Computed values

| Crystal | Space group | expt. | Theory | V/N [A^3/atom] |
|---|---|---|---|---|
| Sr₂Ca₂Ni₁₃ | R3̄m | - | r2SCAN | 15.9 |
| NaTaWSi₄As₂P₆ | Pmma | - | r2SCAN | 20.0 |
| LiCuCdGeSe₂S₂ | Pmn2₁ | - | r²SCAN+rVV10 | 22.0 |
| CmSi₆₂P | R3m | - | r2SCAN | 20.5 |
| HgBeSe2 | I-42d | - | r2SCAN | 22.4 |
| Ba5Ag6C32 | P-31m | - | r²SCAN+rVV10 | 14.4 |
| BeGa₂SiN₄ | Pna2₁ | - | r2SCAN | 9.8 |
| KC₃ON₄H | Fdd2 | - | r2SCAN | 11.8 |
| AlPO4 | P-1 | AlPO4 (P3221): volume 12.88 Å³/atom (298 K, diffraction) | r2SCAN | 17.4 |
| Au₂TiTe₆ | P3̄1m | - | r²SCAN+D4 | 26.6 |
| Mg6Pd5HfBr36 | P321 | - | r2SCAN | 29.4 |
| Si₆O₅(PO₄)₅ | P1 | - | r2SCAN | 12.2 |
| Sn6SiO8 | P63mc | volume 18.77 Å³/atom (diffraction) | HSE06 | 18.5 |
| Sr₉Ti₄O₁₇ | I4/mmm | - | r2SCAN | 13.9 |
| NaYO₂ | P6₃/mmc | NaYO2 (C2/c): volume 13.62 Å³/atom (diffraction) | HSE06 | 14.0 |
| Be₄Al₂O₇ | C222₁ | - | r2SCAN | 7.9 |